Simulation summary

According to PET-OMat-S (machine-learned potential), the Ta-W compound Ta<sub>2</sub>W<sub>3</sub> (I4/mmm, no. 139) has a Voigt–Reuss–Hill shear modulus of 86.73 GPa, an isotropic Young's modulus in the Voigt–Reuss–Hill (VRH) scheme of 233.0 GPa, a second-order elastic constant C<sub>11</sub> of 380.4 GPa, a second-order elastic constant C<sub>12</sub> of 185.7 GPa, a second-order elastic constant C<sub>13</sub> of 183.2 GPa and a second-order elastic constant C<sub>33</sub> of 369.6 GPa. When Ta0.4W0.6 (alloy, Im-3m) is measured, the Young's modulus is 290 GPa (polycrystal, powder metallurgy, read from smoothed curve).

At the PET-OMat-S (machine-learned potential) level, VCu2 (Immm) shows a heat of formation of 0.12 eV per atom.

At the TPSS level, Al<sub>5</sub>NAs<sub>2</sub>Sb<sub>2</sub> (Cm, no. 8) shows a density of states within about 0.2 eV of the Fermi energy of 0.077 states/eV per atom.

According to HSE06, the Ta-Mo-Co-Cu compound TaMoCo<sub>3</sub>Cu (R3m, no. 160) has a mean atomic volume of 13.2 Å³ per atom.

At the SevenNet-0 (machine-learned potential) level, Ga<sub>3</sub>Al<sub>5</sub>N<sub>7</sub>P (P3m1, no. 156) (under +1.5% shear between [1-100] and [0001]) shows a strain energy of 0.518 meV/atom and a shear stress component of 0.924 GPa.

According to SevenNet-l3i5 (machine-learned potential), Li2ScAlO4 (R-3m) (remark: without LO-TO splitting) has a highest optical phonon frequency at Γ of 956 1/cm.

At the HISS level, ZrNbMo<sub>2</sub>Cr<sub>4</sub>C<sub>4</sub> (I4mm, no. 107) (at 2.5 gigapascals) shows a density of states within about 0.4 eV of the Fermi energy of 0.422 states/eV per atom.

At the PET-OMat-S (machine-learned potential) level, BAl3Sb2As2 (Cmm2) shows a Voigt–Reuss–Hill shear modulus of 37.11 GPa, an isotropic Young's modulus in the Voigt–Reuss–Hill (VRH) scheme of 93.66 GPa, an isotropic Poisson ratio (VRH) of 0.262, an empirically predicted hardness H<sub>V</sub> of 5.603 GPa, an isotropic aggregate V<sub>P</sub> of 5.231 km/s and a v<sub>t</sub> (polycrystal) of 2.970 km/s.

According to HSE06, ZnAl<sub>2</sub>S<sub>2</sub>TeSe (P1, no. 1) has a theoretical smallest valence-to-conduction band gap at the same k-point of 3.196 eV and a 50th-percentile optical transition energy of 6.824 eV.

According to PBEsol, the vanadium rhodium telluride VRhTe (F-43m, no. 216) has a mean atomic volume of 18.6 Å³ per atom.

At the rVV10 level, LaTiNi2Ge2 (P-3m1) (+3% biaxial strain in the (0001) plane) shows a density of states within about 0.2 eV of the Fermi energy of 0.736 states/eV per atom.

According to r2SCAN+rVV10, WRe<sub>2</sub>S<sub>2</sub>Se<sub>2</sub>Te<sub>2</sub> (P3m1, no. 156) has a density of states within about 0.4 eV of the Fermi energy of 0.516 states/eV per atom.

According to HSE06, Cs<sub>2</sub>Hg<sub>2</sub>Br<sub>2</sub>I<sub>3</sub>Cl (Pm, no. 6) (remark: doubtful: it relaxed to a cell whose proportions differ from the given one's by over 8%) has a theoretical smallest valence-to-conduction band gap at the same k-point of 3.445 eV.

At the r2SCAN level, the scandium gallium aluminum nitride Sc<sub>3</sub>GaAl<sub>3</sub>N<sub>7</sub> (R3m, no. 160) (uniaxial strain ∥ [1-100]: +2%) shows a strain averaged over the two transverse directions of -0.423 %.

At the r2SCAN level, the scandium tin lead nitride Sc<sub>8</sub>SnPb<sub>3</sub>N<sub>2</sub> (Amm2, no. 38) shows a heat of formation of -1.10 eV per atom.

According to r2SCAN+D3(BJ), Se (Cmme) (at 1.5 GPa) has a theoretical band gap E<sub>g</sub> of 0.52 eV. As measured, Se (hexagonal selenium, P3121) at ambient pressure has a band gap of 1.8 eV (quoted experimental value).